Simulation summary

Compound  Symmetry  System  Functional  Remark  Result  experiment
ScN  P-6m2  -  HSE  -  theoretical band gap 0.89 eV  ScN (Fm-3m): band gap 0.9 eV
monoclinic Au4AgIn  No. 12  under uniaxial strain of -0.8% in the [001] direction  PET-OMAD-S (machine-learned potential)  -  lowest optical phonon at the zone centre (negative if imaginary) 55.98 cm⁻¹  -
pyrite-type tin dioxide  No. 205  -  AM05  -  volume 11.2 Å³/atom  SnO2 (P42/mnm): volume 11.91 Å³/atom (diffraction)
laitakarite (Bi4Se2S)  -  under 1.5 GPa  rVV10  without LO-TO splitting  top optical phonon 204 cm-1  -
triclinic GaPOSe2S  No. 1  -  r²SCAN  -  mean electronic relative permittivity 4.987; long-wavelength refractive index (mean over directions) 2.233  -
NaICl2  C2/c  +1% biaxial strain in the (001) plane  HSE  -  longest distance from Na to its first shell of neighbours 3.026 Å; strain normal to the (001) plane -0.737 %  -
monoclinic RbNaMgO2  No. 15  under 20 GPa  HSE12  -  theoretical smallest direct gap 6.162 eV  -
monoclinic MgRuGe2O6  No. 12  in the MgRuPb2O6 lattice  HSE  -  net moment 0.18 μB/atom  -
tetragonal Rh3Pt3Au2Zn4  No. 139  -  HISS  -  theoretical band gap 0.00 eV  -
orthorhombic Ti4Pt4Pb3Si  No. 25  -  GGA-PBEsol  -  hole mass (harmonic mean over directions) 0.689 m_e; shear modulus (Hill average) 52.52 GPa; Young's modulus (Hill average) 140.4 GPa; Poisson's ratio (Hill average) 0.336; longitudinal speed of sound in a polycrystal 4.295 km/s  -
hexagonal Hf2Ta2Al3  No. 191  -  GGA-PBEsol  -  energy of formation -0.21 eV/atom  -
PdTe2  P-3m1  -  PBEsol+DMFT  -  largest lasting moment of a d shell in the paramagnet 0.014 μB; largest instantaneous moment of a d shell 0.814 μB; mass enhancement of the quasiparticles 1.018  -